BaZnSi (P63/mmc): calculated and measured properties

### Volume
| source | value | notes |
|---|---|---|
| optB86b-vdW | 26.38 Å³/atom | calculated |
| HSE06 | 27.16 Å³/atom | calculated |
| MS-PBEl | 27.2 Å³/atom | calculated |
| HISS | 26.97 Å³/atom | calculated |
| r²SCAN+rVV10 | 26.51 Å³/atom | calculated |
| PBEsol | 25.85 Å³/atom | calculated |
| TM | 26.01 Å³/atom | calculated |
| PET-OMat-S (machine-learned potential) | 27.37 Å³/atom | calculated |
| r²SCAN+D3(BJ)-ATM | 26.5 Å³/atom | calculated |
| PBEsol+U | 25.88 Å³/atom | calculated |
| MACE-MPA-0 (machine-learned potential) | 27.41 Å³/atom | calculated |
| LDA | 25.2 Å³/atom | calculated |
| r2SCAN | 26.89 Å³/atom | calculated |
| PBE | 27.14 Å³/atom | calculated |
| measured | 26.90 Å³/atom | diffraction |

### Lattice constant c
| source | value | notes |
|---|---|---|
| r2SCAN | 9.838 Å | calculated |
| PBEsol | 9.676 Å | calculated |
| measured | 9.683 Å | diffraction |

### Lattice constant a
| source | value | notes |
|---|---|---|
| PBEsol | 4.301 Å | calculated |
| r2SCAN | 4.35 Å | calculated |
| measured | 4.387 Å | diffraction |